DFT results

1. cubic TaKO3 (space group Pm-3m): PBE0 computed direct gap E_g,dir 4.909 eV [observed: smallest direct gap = 4.15 eV (295 K, spectroscopic ellipsometry)]
2. ilmenite-type KSbO3: HSE06 computed direct gap E_g,dir 4.368 eV
3. hexagonal AgAu (space group P63/mmc): PBE+rVV10L volume per atom 21 Å3/atom
4. tetragonal AlScLa2O6 (space group P4/mmm), at 10 GPa: PBE (V − V_0)/V_0 -5.096 %
5. Ga3AlSb4 (space group P3m1): r2SCAN volume per atom 29 Å3/atom
6. C15 TiCo2 (space group Fd-3m), -1.5% uniaxial strain along [001]: optB88-vdW computed bandgap 0.0 eV
7. ringwoodite (Mg2SiO4): PW91 computed direct gap E_g,dir 4.844 eV [observed: Mg2SiO4 (forsterite, Pnma): band gap = 8.8 eV]
8. rhombohedral RuNi (space group R-3m), using the NiFe cell parameters: PBEsol computed bandgap 0.0 eV